Simulation summary

| Crystal | Symmetry | System | Theory | Remark | Result | lab value |
|---|---|---|---|---|---|---|
| HfSiC2 | P-4m2 | (001) biaxial strain, ε = -1% | PBEsol | - | G_VRH 29.32 GPa; E_VRH 83.49 GPa; elastic stiffness coefficient c11 341.2 GPa; elastic stiffness coefficient c12 62.29 GPa; elastic stiffness coefficient c13 134.0 GPa; elastic stiffness coefficient c33 303.4 GPa | - |
| ordered Mg0.5Zn0.5O | R-3m | - | PET-OMAD-S (machine-learned potential) | - | G_VRH 87.14 GPa; E_VRH 224.2 GPa; elastic stiffness coefficient c11 318.8 GPa; elastic stiffness coefficient c12 111.4 GPa; elastic stiffness coefficient c13 97.40 GPa; elastic stiffness coefficient c33 322.5 GPa | - |
| chalcopyrite-type ZnSnSb2 | - | - | PBEsol | - | G_VRH 23.66 GPa; E_VRH 60.83 GPa; elastic stiffness coefficient c11 68.53 GPa; elastic stiffness coefficient c12 36.96 GPa; elastic stiffness coefficient c13 36.18 GPa; elastic stiffness coefficient c33 69.50 GPa | - |
| AuCu3-type LaSn3 | - | - | PBEsol | - | G_VRH 32.12 GPa; E_VRH 82.27 GPa; elastic stiffness coefficient c11 91.72 GPa; elastic stiffness coefficient c12 47.80 GPa; elastic stiffness coefficient c44 41.46 GPa; maximum phonon frequency at Γ (simulation cell) 146.5 1/cm | Young's modulus = 64 GPa (nanoindentation), C11 = 70.5 GPa (295 K, inelastic neutron scattering), C12 = 42 GPa (295 K, inelastic neutron scattering), C44 = 33.5 GPa (295 K, inelastic neutron scattering) |
| GeSi3 | P-4m2 | - | PBEsol | - | G_VRH 59.65 GPa; E_VRH 145.8 GPa; elastic stiffness coefficient c11 175.6 GPa; elastic stiffness coefficient c12 29.76 GPa; elastic stiffness coefficient c13 57.39 GPa | - |
| zincblende ZnS | - | - | PBEsol | - | G_VRH 34.95 GPa; E_VRH 91.37 GPa; elastic stiffness coefficient c11 107.2 GPa; elastic stiffness coefficient c12 64.94 GPa; elastic stiffness coefficient c44 48.97 GPa | shear modulus = 31.8 GPa (β, polycrystal), Young's modulus = 74.5 GPa (Cleartran), C11 = 106.7 GPa (zincblende), C12 = 65.3 GPa (single crystal, 300 K), C44 = 43.6 GPa (sphalerite, single crystal, 298 K) |
| cubic BaSnO3 | - | P = 20 GPa | PBE | - | G_VRH 120.2 GPa; E_VRH 306.9 GPa; elastic stiffness coefficient c11 413.3 GPa; elastic stiffness coefficient c12 136.2 GPa; elastic stiffness coefficient c44 109.4 GPa | BaSnO3 (Pm-3m) at ambient pressure: Young's modulus = 244 GPa (powder, ultrasonic pulse-echo); BaSnO3 (cubic, Pm-3m) at ambient pressure: shear modulus = 99.9 GPa (ceramic, 298 K, about 95% dense) |
| ordered Mg0.75Zn0.25O | I4/mmm | (001) biaxial strain, ε = +1.2% | PBEsol | - | G_VRH 104.1 GPa; E_VRH 255.2 GPa; elastic stiffness coefficient c11 245.4 GPa; elastic stiffness coefficient c12 94.25 GPa; elastic stiffness coefficient c13 107.5 GPa | - |
| KAuF4 | I4/mcm | - | PET-OMAD-S (machine-learned potential) | - | G_VRH 9.75 GPa; E_VRH 25.53 GPa; elastic stiffness coefficient c11 29.53 GPa; elastic stiffness coefficient c12 16.40 GPa; elastic stiffness coefficient c13 18.12 GPa; elastic stiffness coefficient c33 39.73 GPa | - |
| AlSb | F-43m | uniaxial strain ε = +1.5% along [001] | PBEsol | - | G_VRH 29.08 GPa; E_VRH 73.62 GPa; E(ε) − E(0) 1.153 meV atom⁻¹; axial stress under uniaxial loading (tensile positive) 0.836 GPa; Poisson's ratio νH in the Hill approximation 0.266 | unstrained AlSb (F-43m): shear modulus = 33 GPa (polycrystal, 298 K), Young's modulus = 83 GPa (polycrystal, 298 K); unstrained AlSb (zincblende, F-43m): Poisson's ratio = 0.33 |
| body-centered cubic W | - | - | PET-OMAD-S (machine-learned potential) | - | G_VRH 118.9 GPa; E_VRH 314.4 GPa; elastic stiffness coefficient c11 439.1 GPa; elastic stiffness coefficient c12 222.5 GPa; elastic stiffness coefficient c44 126.6 GPa; Poisson's ratio νH in the Hill approximation 0.322 | shear modulus = 157 GPa (polycrystal, 298 K), Young's modulus = 411 GPa (isotropic), C11 = 523.3 GPa (single crystal, 300 K, adiabatic), C12 = 198 GPa (bcc, single crystal, 298 K), C44 = 157 GPa (single crystal, 298 K), Poisson's ratio = 0.283 (298 K) |
| Al2GaN3 | P-3m1 | - | PBEsol | - | G_VRH 196.1 GPa; E_VRH 467.4 GPa; elastic stiffness coefficient c11 569.9 GPa; elastic stiffness coefficient c12 118.1 GPa; elastic stiffness coefficient c13 70.23 GPa | - |
| VFeP | F-43m | - | PET-OMat-S (machine-learned potential) | - | G_VRH 121.4 GPa; E_VRH 304.2 GPa; elastic stiffness coefficient c11 357.4 GPa; elastic stiffness coefficient c12 129.4 GPa; elastic stiffness coefficient c44 126.6 GPa; Poisson's ratio νH in the Hill approximation 0.253 | - |
| ordered Si0.5Ge0.5 | P-6m2 | - | PBEsol | - | G_VRH 56.27 GPa; E_VRH 137.2 GPa; elastic stiffness coefficient c11 167.3 GPa; elastic stiffness coefficient c12 45.73 GPa; elastic stiffness coefficient c13 29.61 GPa | - |
| CuTaW2 | P4mm | - | SevenNet-0 (machine-learned potential) | - | G_VRH 30.07 GPa; E_VRH 86.36 GPa; elastic stiffness coefficient c11 258.4 GPa; elastic stiffness coefficient c12 236.3 GPa; elastic stiffness coefficient c13 204.5 GPa; elastic stiffness coefficient c33 233.2 GPa | - |
| w-InN | - | P = 3 GPa | PBEsol | - | G_VRH 52.91 GPa; E_VRH 142.0 GPa; elastic stiffness coefficient c11 227.6 GPa; elastic stiffness coefficient c12 122.7 GPa; elastic stiffness coefficient c13 103.3 GPa; elastic stiffness coefficient c33 234.1 GPa | InN (P63mc): C11 = 225 GPa (film, grazing-incidence inelastic x-ray scattering), C13 = 108 GPa (film, grazing-incidence inelastic x-ray scattering), C33 = 265 GPa (film, grazing-incidence inelastic x-ray scattering); InN (P63mc) at ambient pressure: C12 = 104 GPa (298 K) |
| In2AlNP2 | Imm2 | - | SevenNet-l3i5 (machine-learned potential) | - | G_VRH 29.79 GPa; E_VRH 79.77 GPa; Poisson's ratio νH in the Hill approximation 0.339; empirical Vickers hardness estimate 4.498 GPa; speed of sound (longitudinal, polycrystalline) 5.152 km s⁻¹; polycrystalline shear wave velocity 2.544 km s⁻¹ | - |
| ordered Sc0.5Al0.5N | R-3m | - | PBEsol | - | G_VRH 160.3 GPa; E_VRH 391.3 GPa; elastic stiffness coefficient c11 475.1 GPa; elastic stiffness coefficient c12 127.7 GPa; elastic stiffness coefficient c13 95.20 GPa | - |
| La2Se2S | P-3m1 | - | SevenNet-l3i5 (machine-learned potential) | doubtful: it relaxed to a cell whose proportions differ from the given one's by over 8% | G_VRH 11.47 GPa; E_VRH 32.33 GPa; elastic stiffness coefficient c11 76.08 GPa; elastic stiffness coefficient c12 57.36 GPa; elastic stiffness coefficient c13 50.20 GPa; elastic stiffness coefficient c33 68.43 GPa | - |
| lonsdaleite-type Sn | - | - | PBEsol | - | G_VRH 22.79 GPa; E_VRH 57.95 GPa; elastic stiffness coefficient c11 75.79 GPa; elastic stiffness coefficient c12 29.25 GPa; elastic stiffness coefficient c13 20.64 GPa; elastic stiffness coefficient c33 87.94 GPa | Sn (I41/amd): shear modulus = 18.4 GPa (cast); Sn (β, I41/amd): Young's modulus = 49.9 GPa (293 K) |
| graphite (C) | P63/mmc | +1.2% biaxial strain in the (0001) plane | rev-vdW-DF2 | - | G_VRH 120.6 GPa; E_VRH 282.6 GPa; elastic stiffness coefficient c11 984.8 GPa; elastic stiffness coefficient c12 140.4 GPa; elastic stiffness coefficient c13 -10.98 GPa; elastic stiffness coefficient c33 41.80 GPa | unstrained C (graphite (hexagonal), P63/mmc): C12 = 180 GPa (single crystal); unstrained C (graphite, P63/mmc): shear modulus = 9.7 GPa (polycrystal, 298 K, isotropic graphite, extrapolated to zero porosity), Young's modulus = 1000 GPa (single crystal, whisker, tensile modulus along whisker axis), C11 = 1060 GPa (velocity of sound), C13 = 15 GPa (velocity of sound), C33 = 36.5 GPa (single crystal, 293 K) |
| face-centered cubic Li | - | - | PET-OMAD-S (machine-learned potential) | - | G_VRH 6.42 GPa; E_VRH 16.61 GPa; ΔE vs. BCC -5.69 meV atom⁻¹; Poisson's ratio νH in the Hill approximation 0.294 | Li (Im-3m): Young's modulus = 11.8 GPa, Poisson's ratio = 0.381 (acoustic pulse-echo); Li (bcc, Im-3m): shear modulus = 4.3 GPa |
| defect chalcopyrite CdAl2S4 | I-4 | - | PBEsol | - | G_VRH 22.26 GPa; E_VRH 56.52 GPa; elastic stiffness coefficient c11 59.81 GPa; elastic stiffness coefficient c12 27.20 GPa; elastic stiffness coefficient c13 34.40 GPa; elastic stiffness coefficient c33 56.68 GPa | - |
| hexagonal-diamond Ge | P63/mmc | P = 3 GPa | PBEsol | - | G_VRH 48.84 GPa; E_VRH 122.2 GPa; elastic stiffness coefficient c11 152.5 GPa; elastic stiffness coefficient c12 50.87 GPa; elastic stiffness coefficient c13 37.40 GPa; elastic stiffness coefficient c33 180.2 GPa | Ge (Fd-3m) at ambient pressure: shear modulus = 54.8 GPa, Young's modulus = 132 GPa |